Crystal & Symmetry & System & Method & Result & experiment \\
\hline
fcc Ag & - & - & PBEsol & electronic DOS in a window of about ±0.2 eV centered on the Fermi energy 0.263 states/eV per atom; average band velocity magnitude at E$_{F}$ 14.19 10⁵ m/s; Hill-averaged shear modulus G$_{H}$ 35.39 GPa; VRH Young's modulus 96.63 GPa; stiffness matrix element C11 144.7 GPa; stiffness matrix element C12 107.0 GPa & shear modulus 30.3 GPa (fcc), Young's modulus 82.7 GPa (isotropic), C11 124 GPa (fcc, 298 K), C12 93.67 GPa (fcc, single crystal, 300 K) \\
Ni3Sn-type Ni$_{3}$Zr & - & - & PBEsol & V/N 12.6 Å³/atom & volume 13.27 Å³/atom (diffraction) \\
TiHfCP & P4/mmm, tetragonal & - & PBEsol & electronic DOS in a window of about ±0.2 eV centered on the Fermi energy 0.376 states/eV per atom; average band velocity magnitude at E$_{F}$ 5.812 10⁵ m/s; Hill-averaged shear modulus G$_{H}$ 121.0 GPa; VRH Young's modulus 296.5 GPa; stiffness matrix element C11 318.0 GPa; stiffness matrix element C12 139.0 GPa & - \\
wurtzite ZnSe & P6$_{3}$mc, hexagonal & - & HSE06@PBE & calculated E$_{g}$ (direct) 2.356 eV & band gap 2.8 eV (wurtzite) \\
AuCu3-type YIn$_{3}$ & Pm$\bar{3}$m, cubic & - & PBE & electronic DOS in a window of about ±0.2 eV centered on the Fermi energy 0.447 states/eV per atom; average band velocity magnitude at E$_{F}$ 7.379 10⁵ m/s & - \\
Ti$_{2}$TaC$_{2}$N & P$\bar{3}$m1, trigonal & - & PET-OMAD-S (machine-learned potential) & stiffness matrix element C44 199.4 GPa; VRH Poisson's ratio 0.235; v$_{L}$ (polycrystal) 7.558 km/s; transverse sound velocity v$_{t}$ of the polycrystalline aggregate 4.446 km/s; θ$_{D}$^el 679.7 K & - \\
ScGaAl$_{2}$N$_{4}$ & P4mm, tetragonal & - & PBEsol & bulk elastic modulus 230 GPa & - \\
B2 TiRu & Pm-3m & +2% biaxial strain in the (110) plane & PBE & lowest zone-centre optic mode frequency (negative when imaginary) 195.9 cm⁻¹ & - \\
Co3RuAl4 & Im-3m & - & PBEsol & electronic DOS in a window of about ±0.4 eV centered on the Fermi energy 0.368 states/eV per atom; Hill-averaged shear modulus G$_{H}$ 132.2 GPa; VRH Young's modulus 325.2 GPa; highest zone-center phonon frequency of the computed cell 424.6 cm⁻¹; formation energy referenced to the Pm$\bar{3}$m phases of RuAl and CoAl -11.07 meV atom⁻¹; VRH Poisson's ratio 0.230 & - \\
L12 TaCo$_{3}$ & Pm$\bar{3}$m, cubic & +2% uniaxial strain along [001], other dimensions held & LDA & electronic DOS in a window of about ±0.2 eV centered on the Fermi energy 1.062 states/eV per atom; average band velocity magnitude at E$_{F}$ 2.481 10⁵ m/s & - \\
ZnSiN$_{2}$ & P3m1, trigonal & +1% biaxial strain in the (0001) plane & PBE+D3(BJ) & orientationally averaged effective hole mass (harmonic average) 0.690 m₀; E$_{strain}$ 2.560 meV atom⁻¹; avg. in-plane stress (+ = tension) 3.805 GPa & - \\
rock-salt NaF & - & - & PBE & bulk elastic modulus 45 GPa & bulk modulus 48 GPa \\